Computed values

[PBE] layered perovskite distrontium ruthenate: lattice parameter a = 3.880 angstrom, c-axis lattice parameter = 12.88 angstrom, density = 5.828 g/cm3, average nearest-neighbour interatomic distance = 2.128 angstrom, shortest O nearest-neighbour distance = 1.940 angstrom, longest O–X distance (X = first-shell neighbor) = 2.093 angstrom [experiment: a = 3.864, c = 12.716 Å (diffraction), density 5.911 g/cm³ (K2NiF4 type)]
[PBEsol] bismuth ferrite (BiFeO3) (No. 161) (remark: not the ground state): lattice parameter a = 5.455 angstrom, c-axis lattice parameter = 13.38 angstrom, density = 9.039 g/cm3, average nearest-neighbour interatomic distance = 2.027 angstrom, shortest Fe nearest-neighbour distance = 1.942 angstrom, longest Fe–X distance (X = first-shell neighbor) = 1.980 angstrom [experiment: a = 5.579, c = 13.869 Å (rhombohedrally distorted perovskite, ceramic, 298 K), density 8.37 g/cm³]
[PBE] L12 LaPd3: lattice parameter a = 4.230 angstrom, density = 10.05 g/cm3, average nearest-neighbour interatomic distance = 2.991 angstrom [experiment: a = 4.225 Å (diffraction)]
[PBE+D3(BJ)] CuInCl4 (R-3m): lattice parameter a = 5.344 angstrom, c-axis lattice parameter = 16.50 angstrom, density = 3.909 g/cm3, average nearest-neighbour interatomic distance = 2.247 angstrom